manganese chromate (MnCrO4) [I4_1md, #109] by r2SCAN+rVV10 → volume 9.2 A^3/atom; vs measured: MnCrO4 (Cmcm): volume 12.84 Å³/atom (298 K, diffraction)
NbGeSb [P4/nmm, #129] by r2SCAN+rVV10 → total magnetic moment per atom 0.00 μB per atom
Tl2MnPdF6 [P4/mmm, #123] by r2SCAN+U → largest atomic magnetic moment 4.17 μ_B, energy of the lowest non-ferromagnetic order relative to the ferromagnetic state -206 meV per magnetic atom
ScTiBe4 [P-3m1] by DFT (r2SCAN) → largest atomic magnetic moment 0.94 μ_B, magnetization 0.25 T, magnitude of the spin polarisation of the Fermi-level density of states 17 %, energy of the lowest non-ferromagnetic order relative to the ferromagnetic state 4 meV per magnetic atom